First-principles data

formula, space group, system, functional, remark, result, experiment
ordered VPtS3Te0.5Se0.5, "Cm, No. 8", -, rVV10, -, lowest optical phonon at the zone centre (negative if imaginary) 83.07 cm⁻¹, -
ZnAg2SiSSe3, "Cm, No. 8", ε_biax = -0.8% in the (100) plane, DFT-r2SCAN, -, lowest optical phonon at the zone centre (negative if imaginary) 40.27 cm⁻¹, -
rhombohedral LaGaO3, R-3c, at 10 GPa, DFT-PBEsol, -, lowest optical phonon at the zone centre (negative if imaginary) 16.89 cm⁻¹, -
Pt8Ta, "I4/mmm, No. 139", -, SevenNet-0 (machine-learned potential), -, lowest optical phonon at the zone centre (negative if imaginary) 48.18 cm⁻¹, -
Mo5W2Ta, "I4/mmm, No. 139", -, HISS, -, lowest optical phonon at the zone centre (negative if imaginary) 126.3 cm⁻¹, -
ordered Mg0.5Zn0.5S0.75Te0.25, "Cmmm, No. 65", with the lattice vectors of Mg2Cd2S3Te, DFT-r2SCAN, -, lowest optical phonon at the zone centre (negative if imaginary) -137.8 cm⁻¹, -
Au2CuAsS4, "I-42m, No. 121", with the lattice vectors of CuAu2AsSe4, DFT-HSE06, -, lowest optical phonon at the zone centre (negative if imaginary) -77.19 cm⁻¹, -
AlSr3, "P4/mmm, No. 123", -, DFT-PBEsol, -, lowest optical phonon at the zone centre (negative if imaginary) 56.01 cm⁻¹; resistivity from phonons at 300 K (in the basal plane) 46.31 μΩ cm; resistivity from phonons at 300 K (along c) 45.84 μΩ cm; electron-phonon coupling constant λ 0.375; electrons' mean free path at 300 K 5.585 nm, -
PdKRbBr4, "Pmmm, No. 47", "[001], [100] shear strain component = +3.38%", DFT-PBEsol, -, lowest optical phonon at the zone centre (negative if imaginary) 46.12 cm⁻¹, -
SnCsSb, "P3m1, No. 156", -, DFT-PBEsol, -, lowest optical phonon at the zone centre (negative if imaginary) 56.05 cm⁻¹, -
MoLuN3, "Ama2, No. 40", -, DFT-r2SCAN, -, lowest optical phonon at the zone centre (negative if imaginary) 74.91 cm⁻¹; mean lattice thermal conductivity at 300 K 5.887 W/(m K); mean lattice thermal conductivity at 300 K with a single isotope of each element 5.921 W/(m K), -
Si, Ia-3, +1.2% uniaxial strain along [111], DFT-PBEsol, "metallic, and in good metals electrons carry most of the heat; the lattice part leaves out scattering by electrons, so may be too high", lowest optical phonon at the zone centre (negative if imaginary) 150.1 cm⁻¹; mean lattice thermal conductivity at 300 K 13.93 W/(m K); lattice thermal conductivity across the c axis at 300 K 13.80 W/(m K); lattice thermal conductivity along the c axis at 300 K 14.18 W/(m K); mean lattice thermal conductivity at 300 K with a single isotope of each element 14.16 W/(m K), "unstrained Si (Ia-3): thermal conductivity 20 W/(m K) (polycrystal, 300 K, measured total)"
HfZr4Se10, P-3m1, -, rVV10, -, lowest optical phonon at the zone centre (negative if imaginary) 13.84 cm⁻¹, -
RhAg4, I4/m, -2.4% uniaxial strain along [001], DFT-PBEsol, -, lowest optical phonon at the zone centre (negative if imaginary) 114.9 cm⁻¹, -
ordered Hg0.8Cd0.2Se0.2Te0.8, "R3m, No. 160", "[11-20], [0001] shear strain component = +1.2%", PET-OMat-S+D3(BJ) (machine-learned potential), -, lowest optical phonon at the zone centre (negative if imaginary) 14.90 cm⁻¹, -
ordered Mg0.4Cd0.6S0.6Te0.4, "R3m, No. 160", uniaxially strained by -1.6% along [11-20], DFT-r2SCAN, -, lowest optical phonon at the zone centre (negative if imaginary) 24.46 cm⁻¹, -
HfTe2, "P-3m1, No. 164", 1 GPa, optB88-vdW, -, lowest optical phonon at the zone centre (negative if imaginary) 89.66 cm⁻¹, -
Ti2ZrLuP2, "I4mm, No. 107", ε_biax = +1.5% in the (001) plane, DFT-PBEsol, -, lowest optical phonon at the zone centre (negative if imaginary) 123.2 cm⁻¹, -
Al8Pt3Cu, "Pm-3m, No. 221", -, DFT-r2SCAN, -, lowest optical phonon at the zone centre (negative if imaginary) 107.1 cm⁻¹, -
Al2ZnCoY, "I4mm, No. 107", -, HSE12s, -, lowest optical phonon at the zone centre (negative if imaginary) 97.54 cm⁻¹, -
MnSF, "P3m1, No. 156", -, r2SCAN+rVV10, not the ground state, lowest optical phonon at the zone centre (negative if imaginary) 173.2 cm⁻¹, -
Hf2RhCu3, P4mm, at 4 GPa, DFT-PBEsol, -, lowest optical phonon at the zone centre (negative if imaginary) 80.63 cm⁻¹, -
AlCaAs, "I4/mmm, No. 139", -, optB86b-vdW, -, lowest optical phonon at the zone centre (negative if imaginary) 60.11 cm⁻¹, -
MgAl2TiO6, R3, -3.6% uniaxial strain along [0001], DFT-PBEsol, -, lowest optical phonon at the zone centre (negative if imaginary) 253.3 cm⁻¹, -